Computed values

With r2SCAN+D3(BJ), we obtain for PtNO2F6 (Cmmm) (at 1 GPa) (remark: doubtful: two programs disagree under rVV10) a lattice parameter a of 6.488 Å.
With r2SCAN, we obtain for Sc4S (scandium sulfide) (#166) (at a pressure of 1 GPa) a lattice parameter a of 3.417 Å, a c-axis lattice parameter of 33.35 Å, a mass per unit volume of 3.129 g cm⁻³, a mean NN distance of 2.843 Å, a shortest center-to-vertex distance in the Sc coordination polyhedron of 2.544 Å and a longest Sc–neighbour distance in the first coordination sphere of 3.417 Å.
Calculations on the Ti-Pt-Pd compound Ti2PtPd (#123) with PBEsol yield a lattice parameter a of 3.945 Å, a c-axis lattice parameter of 3.841 Å, a mass per unit volume of 11.03 g cm⁻³ and a mean NN distance of 2.753 Å.
With r2SCAN, we obtain for ScAlN2 (P3m1) (-2.4% biaxial strain in the (0001) plane) a lattice parameter a of 3.226 Å, a c-axis lattice parameter of 10.71 Å, a mass per unit volume of 3.438 g cm⁻³, a mean NN distance of 1.944 Å, a shortest center-to-vertex distance in the Sc coordination polyhedron of 2.014 Å and a longest Sc–neighbour distance in the first coordination sphere of 2.154 Å.
With r2SCAN, we obtain for TiS2 (P42/mnm) (at 6 GPa) a lattice parameter a of 5.749 Å, a c-axis lattice parameter of 3.361 Å, a mass per unit volume of 3.348 g cm⁻³, a mean NN distance of 2.340 Å, a shortest center-to-vertex distance in the S coordination polyhedron of 2.340 Å and a longest S–neighbour distance in the first coordination sphere of 2.437 Å. When TiS2 (P-3m1) at ambient pressure is measured, the density is 3.22 g/cm³ (approximate).
Calculations on Cd4Zn3S6Se (#160) (at a pressure of 2 GPa) with HSE06 yield a lattice parameter a of 3.989 Å, a c-axis lattice parameter of 69.50 Å, a mass per unit volume of 4.769 g cm⁻³, a mean NN distance of 2.423 Å, a shortest center-to-vertex distance in the Zn coordination polyhedron of 2.321 Å and a longest Zn–neighbour distance in the first coordination sphere of 2.434 Å.
With PBEsol, we obtain for AuAg (Pmma) a lattice parameter a of 4.761 Å, a length of lattice vector b of 2.828 Å, a c-axis lattice parameter of 4.996 Å, a mass per unit volume of 15.05 g cm⁻³ and a mean NN distance of 2.828 Å.
Calculations on antimony trioxide (Sb2O3) (#14) with rVV10 yield a lattice parameter a of 5.676 Å, a length of lattice vector b of 8.566 Å, a c-axis lattice parameter of 7.588 Å, a mass per unit volume of 5.761 g cm⁻³, a mean NN distance of 2.058 Å and a conventional-cell β of 114.4 °. In the lab, Sb2O3 (valentinite, Pccn) shows a density of 5.76 g/cm³.
Calculations on CaCuO2 (calcium copper oxide) (#123) with r2SCAN yield a lattice parameter a of 3.833 Å, a c-axis lattice parameter of 3.164 Å, a mass per unit volume of 4.844 g cm⁻³, a mean NN distance of 2.059 Å, a shortest center-to-vertex distance in the Cu coordination polyhedron of 1.917 Å and a longest Cu–neighbour distance in the first coordination sphere of 1.917 Å. In experiments on CaCuO2 (P4/mmm), a = 3.85, c = 3.16 Å (tetragonal).
Calculations on Ni3SnN (Pm-3m) (-1.5% biaxial strain in the (111) plane) with r2SCAN yield a lattice parameter a of 3.859 Å, a mass per unit volume of 8.931 g cm⁻³, a mean NN distance of 2.082 Å, a shortest center-to-vertex distance in the N coordination polyhedron of 1.930 Å, a longest N–neighbour distance in the first coordination sphere of 1.930 Å and a strain along the (111) plane normal of 2.316 %.
With HSE06, we obtain for cesium hexafluoroosmate(V) (CsOsF6) (#166) a lattice parameter a of 8.152 Å, a c-axis lattice parameter of 8.258 Å, a mass per unit volume of 4.582 g cm⁻³ and a mean NN distance of 2.045 Å.
Calculations on KTlPb2Br6 (potassium thallium lead bromide) (#146) with HSE06 yield a lattice parameter a of 8.105 Å, a c-axis lattice parameter of 20.69 Å, a mass per unit volume of 4.814 g cm⁻³ and a mean NN distance of 3.096 Å.
Calculations on silver aluminum sulfide (AgAlS2) (#33) (at a pressure of 6 GPa) with r2SCAN yield a lattice parameter a of 6.339 Å, a length of lattice vector b of 7.829 Å, a c-axis lattice parameter of 6.366 Å, a mass per unit volume of 4.183 g cm⁻³, a mean NN distance of 2.272 Å and a shortest center-to-vertex distance in the S coordination polyhedron of 2.210 Å. Experiment gives AgAlS2 (chalcopyrite, I-42d) at ambient pressure a density of 3.94 g/cm³.
With r2SCAN, we obtain for InS (Pnnm) (-2.4% biaxial strain in the (100) plane) a lattice parameter a of 4.948 Å, a length of lattice vector b of 10.39 Å, a c-axis lattice parameter of 3.867 Å, a mass per unit volume of 4.905 g cm⁻³, a mean NN distance of 2.514 Å and a shortest center-to-vertex distance in the S coordination polyhedron of 2.514 Å. When InS (Pnnm) is measured, a = 4.443, b = 10.642, c = 3.94 Å (diffraction, on the paper's own axes). When unstrained InS (orthorhombic, Pnnm) is measured, the density is 5.2 g/cm³ (298 K).
Calculations on the Zr-Ti-Ta-Mo compound ZrTiTa2Mo6 (#38) (-1.5% biaxial strain parallel to (001)) with r2SCAN yield a lattice parameter a of 3.153 Å, a length of lattice vector b of 4.567 Å, a c-axis lattice parameter of 22.77 Å, a mass per unit volume of 10.90 g cm⁻³, a mean NN distance of 2.725 Å and a shortest center-to-vertex distance in the Mo coordination polyhedron of 2.662 Å.
With r2SCAN, we obtain for RaS2 (radium sulfide) (#15) a lattice parameter a of 9.540 Å, a length of lattice vector b of 4.897 Å, a c-axis lattice parameter of 9.385 Å, a mass per unit volume of 4.993 g cm⁻³, a mean NN distance of 2.499 Å and a conventional-cell β of 118.3 °.
Calculations on TiCu2Ga (Fm-3m) with r2SCAN yield a lattice parameter a of 5.962 Å, a mass per unit volume of 7.667 g cm⁻³, a mean NN distance of 2.582 Å and a smallest separation between any copper atom and another atom of 2.582 Å.
With HSE06+D3, we obtain for Mg2Al2Te4Se (#164) a lattice parameter a of 4.130 Å, a c-axis lattice parameter of 17.29 Å, a mass per unit volume of 4.500 g cm⁻³, a mean NN distance of 2.651 Å, a shortest center-to-vertex distance in the Se coordination polyhedron of 2.832 Å and a longest Se–neighbour distance in the first coordination sphere of 2.832 Å.
Calculations on CdZn5Se3Te3 (#156) with PBEsol yield a lattice parameter a of 4.170 Å, a c-axis lattice parameter of 20.73 Å, a mass per unit volume of 5.632 g cm⁻³ and a mean NN distance of 2.519 Å.
Calculations on ordered AlAs0.2Sb0.8 (#160) (+3% [1-100] uniaxial strain) with HSE06 yield a lattice parameter a of 4.383 Å, a c-axis lattice parameter of 52.35 Å, a mass per unit volume of 4.064 g cm⁻³, a mean NN distance of 2.613 Å, a shortest center-to-vertex distance in the As coordination polyhedron of 2.472 Å and a longest As–neighbour distance in the first coordination sphere of 2.633 Å.
Calculations on TaRh2B4 (tantalum rhodium boride) (#71) (-1.5% [001] uniaxial strain) with r2SCAN yield a lattice parameter a of 3.145 Å, a length of lattice vector b of 3.290 Å, a c-axis lattice parameter of 12.72 Å, a mass per unit volume of 10.85 g cm⁻³, a mean NN distance of 2.005 Å and a shortest center-to-vertex distance in the B coordination polyhedron of 1.791 Å.
With r2SCAN+D3(BJ), we obtain for iron(II) sulfide (FeS) (#129) a lattice parameter a of 3.553 Å, a c-axis lattice parameter of 4.980 Å, a mass per unit volume of 4.644 g cm⁻³, a mean NN distance of 2.144 Å, a shortest center-to-vertex distance in the Fe coordination polyhedron of 2.144 Å and a longest Fe–neighbour distance in the first coordination sphere of 2.144 Å. When it is measured, a = 3.675, c = 5.03 Å (mackinawite) and the density is 4.3 g/cm³ (mackinawite, natural mineral, minor Ni, calculated from X-ray cell).
Calculations on the Ta-V-Ga compound TaVGa2 (#38) (+0.8% biaxial strain parallel to (001)) with r2SCAN yield a lattice parameter a of 3.755 Å, a length of lattice vector b of 3.346 Å, a c-axis lattice parameter of 9.835 Å, a mass per unit volume of 9.981 g cm⁻³, a mean NN distance of 2.491 Å and a shortest center-to-vertex distance in the V coordination polyhedron of 2.571 Å.
With r2SCAN, we obtain for In7P6As (#160) a lattice parameter a of 4.197 Å, a c-axis lattice parameter of 71.97 Å, a mass per unit volume of 4.831 g cm⁻³ and a mean NN distance of 2.562 Å.
With PBEsol, we obtain for SrGeS2 (#6) a lattice parameter a of 4.069 Å, a length of lattice vector b of 4.035 Å, a c-axis lattice parameter of 5.714 Å, a mass per unit volume of 4.147 g cm⁻³, a mean NN distance of 2.500 Å and a conventional-cell β of 106.7 °.
Calculations on Hf3VP4 (hafnium vanadium phosphide) (#156) with PBEsol yield a lattice parameter a of 3.576 Å, a c-axis lattice parameter of 11.90 Å, a mass per unit volume of 8.953 g cm⁻³ and a mean NN distance of 2.496 Å.
With HSE06, we obtain for Sr3CaF8 (I4/mmm) a lattice parameter a of 5.729 Å, a c-axis lattice parameter of 11.45 Å, a mass per unit volume of 4.022 g cm⁻³ and a mean NN distance of 2.438 Å.
With r2SCAN, we obtain for Sc2TiMgN (scandium titanium magnesium nitride) (#123) a lattice parameter a of 4.489 Å, a c-axis lattice parameter of 4.214 Å, a mass per unit volume of 3.443 g cm⁻³, a mean NN distance of 2.356 Å and an average distance d_avg from Mg to the 12 nearest atoms of 3.111 Å.
With r2SCAN, we obtain for CaCdZn2S4 (calcium cadmium zinc sulfide) (#38) (-0.75% [100] uniaxial strain) a lattice parameter a of 3.973 Å, a length of lattice vector b of 7.973 Å, a c-axis lattice parameter of 11.85 Å, a mass per unit volume of 3.642 g cm⁻³, a mean NN distance of 2.414 Å and a shortest center-to-vertex distance in the Zn coordination polyhedron of 2.331 Å.
Calculations on the Nb-Mo-Sn compound Nb5MoSn2 (#115) with r2SCAN yield a lattice parameter a of 5.257 Å, a c-axis lattice parameter of 5.280 Å, a mass per unit volume of 9.081 g cm⁻³ and a mean NN distance of 2.698 Å.
Calculations on the Mg-Sc-Pt-Cu compound MgScPtCu (#216) with r2SCAN yield a lattice parameter a of 6.392 Å, a mass per unit volume of 8.339 g cm⁻³ and a mean NN distance of 2.768 Å.
With r2SCAN, we obtain for Cu2CdVS2Se2 (#42) a lattice parameter a of 7.933 Å, a length of lattice vector b of 7.962 Å, a c-axis lattice parameter of 10.72 Å, a mass per unit volume of 5.025 g cm⁻³ and a mean NN distance of 2.327 Å.